Calculated properties

Task: estimate the vdW-DF result for rhombohedral LuNaO₂ (R-3m, no. 166) (under an applied pressure of 1.5 GPa).
Answer: mean atomic volume 16.8 Å^3/atom

Task: estimate the TPSS result for face-centered cubic Au.
Answer: mean atomic volume 17.5 Å^3/atom
In experiments on it, the volume is 16.96 Å³/atom (diffraction).